Compound  Space group  System  Method  Volume [Å³/atom]  experiment
CdMnTe2  P3m1  under an applied pressure of 1.5 GPa  DFT-PBEsol  31.3  -
AlGa2Sb3  Imm2  -  PBE+D3(BJ)  29.2  -
GeMgO6Sn2  R3  -  MACE-MPA-0 (machine-learned potential)  12.7  -
Ta2NbC3  Immm  -  DFT-PBEsol  11.0  -
L12 Fe3Pt  Pm-3m  uniaxial strain ∥ [001]: -2%  PET-OMat-S (machine-learned potential)  13.0  unstrained Fe3Pt (Pm-3m): volume 12.97 Å³/atom (diffraction)
calcite-type CMgO3  -  -  PET-MAD-S 1.6 (machine-learned potential)  9.3  volume 9.32 Å³/atom (diffraction)
MgO3Zn2  Cm  Cm-ordered, unlike-pair fraction 39%  MACE-MPA-0+D3(BJ) (machine-learned potential)  12.1  -
I2Li4Se2Sr  P4/mmm  -  DFT-PBEsol  27.4  -
GaAl2P3  P3m1  -  GFN1-xTB (tight binding)  21.8  -
Cd2TeSe  Cm  +3% uniaxial strain along [010]  PET-MAD-S 1.6 (machine-learned potential)  32.3  -
zinc-blende InP  F-43m  -  GFN1-xTB (tight binding)  26.7  volume 25.27 Å³/atom (diffraction)
Ag2LaLi  P4/mmm  uniaxial strain ∥ [110]: +1.6%  PW91  23.7  -
O9Pb3W2  R-3c  -  MACE-MPA-0 (machine-learned potential)  15.3  -
Fe3Co3Pt2  Pmmm  -  EAM (force field)  11.9  -
NaCl-type HgTe  -  -  DFT (r2SCAN)  28.3  HgTe (F-43m): volume 33.85 Å³/atom (diffraction)
alpha-AsGaO4  -  (0001)-plane biaxial strain: +1%  DFT-PBE  14.9  unstrained AsGaO4 (P3121): volume 13.61 Å³/atom (173 K, diffraction)
Al2CuIrPt2  P-4m2  -  DFT-PBEsol  16.6  -
AsCNb2 MAX phase  -  (0001)-plane biaxial strain: +1.2%  DFT-PBEsol  14.2  -
Ru2Si  P63/mmc  at 3 GPa  PET-OMat-S (machine-learned potential)  13.3  -
SrBi2Ta2O9  I4/mmm  -3% biaxial strain in the (001) plane  DFT (r2SCAN)  13.1  unstrained SrBi2Ta2O9 (I4/mmm): volume 13.85 Å³/atom (diffraction)
Ag7AuInSn  Pm  -  LAK  21.0  -
ordered Hg0.8Zn0.2Se0.2Te0.8  I-4  -  DFT-PBE  33.9  -
NbPtSi2  Pmmm  -  PET-MAD-S 1.6 (machine-learned potential)  14.5  -
O6PbSrTi2  I-42m  (001)-plane biaxial strain: -0.5%  PET-OMAD-S (machine-learned potential)  11.8  -